When AlBP2 (P3m1) is calculated with PBE, the hole mass (harmonic mean over directions) is 0.410 m_e. We ran PBEsol on In2N3Sc (P-3m1) and found that its hole mass (harmonic mean over directions) is 0.405 m_e, its shear modulus (Hill average) is 109.9 GPa, its Young's modulus (Hill average) is 276.3 GPa, its elastic constant C11 is 364.4 GPa and its elastic constant C12 is 112.4 GPa. We ran mBJ on B3 BeTe and found that its hole mass (harmonic mean over directions) is 0.325 m_e. We ran r2SCAN on zincblende BeS (uniaxial strain ε = +0.8% along [111]) and found that its hole mass (harmonic mean over directions) is 0.481 m_e, its energy relative to the unstrained cell is 0.556 meV/atom and its uniaxial stress, positive in tension is 1.573 GPa. When zincblende AsB (+3% equibiaxial strain in (001)) is calculated with SCAN, the hole mass (harmonic mean over directions) is 0.212 m_e, the energy relative to the unstrained cell is 23.07 meV/atom and the mean in-plane stress, positive in tension is 8.828 GPa. We ran PBEsol on AlN2Y (P3m1) (+3% equibiaxial strain in (0001)) (remark: doubtful) and found that its hole mass (harmonic mean over directions) is 1.744 m_e. We ran PBEsol on chalcopyrite AgGaSe2 (remark: doubtful: the gap is so narrow that the bands may be inverted) and found that its hole mass (harmonic mean over directions) is 0.085 m_e. We ran PBEsol on YInN2 (R-3m) and found that its hole mass (harmonic mean over directions) is 0.422 m_e, its shear modulus (Hill average) is 99.10 GPa, its Young's modulus (Hill average) is 249.3 GPa, its elastic constant C11 is 324.2 GPa and its elastic constant C12 is 104.7 GPa. When C (Fd-3m) (-1.6% equibiaxial strain in (001)) is calculated with SCC-DFTB (tight binding), the hole mass (harmonic mean over directions) is 0.427 m_e, the energy relative to the unstrained cell is 12.17 meV/atom and the mean in-plane stress, positive in tension is -22.32 GPa. Measurements on C (diamond, Fd-3m) find a hole mass of 1.1 m_e (single crystal, effective mass from Hall data, natural p-type, Hall measurements). When half-Heusler TiCoSb (F-43m) (-1.2% biaxial strain in the (001) plane) is calculated with PBEsol, the hole mass (harmonic mean over directions) is 0.763 m_e, the energy relative to the unstrained cell is 5.082 meV/atom and the mean in-plane stress, positive in tension is -3.998 GPa. When unstrained TiCoSb (half-Heusler C1b, F-43m) is measured, the hole mass is 1.9 m_e (single crystal, heavy holes, ARPES). We ran PBEsol on ordered Sc0.5Al0.5N (P3m1) ((0001) plane strained biaxially by -4.5%, remaining dimensions unchanged) and found that its hole mass (harmonic mean over directions) is 2.179 m_e, its energy relative to the unstrained cell is 67.98 meV/atom and its mean in-plane stress, positive in tension is -21.42 GPa. We ran PBEsol on rocksalt BrNa (-1.5% equibiaxial strain in (110)) and found that its hole mass (harmonic mean over directions) is 0.981 m_e, its energy relative to the unstrained cell is 1.551 meV/atom and its mean in-plane stress, positive in tension is -0.637 GPa. We ran PBE+D4 on defect chalcopyrite ZnGa2S4 (I-4) and found that its hole mass (harmonic mean over directions) is 0.448 m_e. We ran revTPSS on rocksalt MgS (external pressure of 10 GPa) and found that its hole mass (harmonic mean over directions) is 0.499 m_e. We ran GFN1-xTB (tight binding) on TiSi3C4 (P3m1) and found that its hole mass (harmonic mean over directions) is 1.247 m_e. We ran LDA on zincblende AlP (F-43m) and found that its hole mass (harmonic mean over directions) is 0.347 m_e. We ran PBEsol on wurtzite BP and found that its hole mass (harmonic mean over directions) is 0.363 m_e, its shear modulus (Hill average) is 163.7 GPa, its Young's modulus (Hill average) is 371.7 GPa, its elastic constant C11 is 412.6 GPa and its elastic constant C12 is 63.31 GPa. As measured, BP (F-43m) has a shear modulus of 136 GPa and a Young's modulus of 324 GPa. When HfSiC2 (P3m1) (+2% uniaxial strain along [1-100]) is calculated with PBE, the hole mass (harmonic mean over directions) is 1.980 m_e, the energy relative to the unstrained cell is 3.313 meV/atom and the uniaxial stress, positive in tension is 4.030 GPa. When ordered In0.5Al0.5P (P-4m2) (+2.4% equibiaxial strain in (100)) is calculated with GLLB-SC, the hole mass (harmonic mean over directions) is 0.297 m_e. We ran GLLB-SC on delafossite AgInO2 (+3.6% equibiaxial strain in (0001)) (remark: doubtful) and found that its hole mass (harmonic mean over directions) is 1.913 m_e. When ordered Mg0.5Zn0.5Se (P3m1) (+1% equibiaxial strain in (0001)) is calculated with MS2, the hole mass (harmonic mean over directions) is 0.394 m_e. When ordered AlAs0.25P0.75 (P-43m) is calculated with WC, the hole mass (harmonic mean over directions) is 0.309 m_e. We ran LDA on cristobalite-type BPO4 (I-4) (+0.5% biaxial strain in the (001) plane) (remark: doubtful) and found that its hole mass (harmonic mean over directions) is 2.321 m_e. We ran PBE+D3 on hexagonal Li3P (P63/mmc) (+1.5% equibiaxial strain in (11-20)) and found that its hole mass (harmonic mean over directions) is 0.621 m_e, its energy relative to the unstrained cell is 2.145 meV/atom and its mean in-plane stress, positive in tension is 1.566 GPa. When ordered LiI0.875Cl0.125 (Fm-3m) is calculated with PBEsol, the hole mass (harmonic mean over directions) is 0.636 m_e, the shear modulus (Hill average) is 13.51 GPa, the Young's modulus (Hill average) is 34.12 GPa, the elastic constant C11 is 38.36 GPa, the elastic constant C12 is 16.72 GPa and the elastic constant C44 is 15.68 GPa. When AlBN2 (P-4m2) (-2% equibiaxial strain in (110)) is calculated with PBE, the hole mass (harmonic mean over directions) is 0.713 m_e. When ordered GeS0.5Te0.5 (R3m) (-0.5% equibiaxial strain in (0001)) is calculated with LDA, the hole mass (harmonic mean over directions) is 0.226 m_e. We ran AM05 on half-Heusler NiSbSc (F-43m) (+1% equibiaxial strain in (111)) (remark: doubtful: the gap is so narrow that the bands may be inverted) and found that its hole mass (harmonic mean over directions) is 0.351 m_e. When HfPtSi (F-43m) ((001) plane strained biaxially by +2.4%, remaining dimensions unchanged) is calculated with vdW-DF-C09, the hole mass (harmonic mean over directions) is 0.416 m_e, the energy relative to the unstrained cell is 25.25 meV/atom and the mean in-plane stress, positive in tension is 8.542 GPa. When Ga2N4ScY (P4mm) is calculated with PBEsol (remark: doubtful), the hole mass (harmonic mean over directions) is 0.387 m_e. We ran PBE on vacancy-ordered double perovskite Rb2ZrCl6 (Fm-3m) (remark: doubtful) and found that its hole mass (harmonic mean over directions) is 1.679 m_e. We ran LDA on FePV (F-43m) (remark: doubtful: the gap is so narrow that the bands may be inverted) and found that its hole mass (harmonic mean over directions) is 0.991 m_e.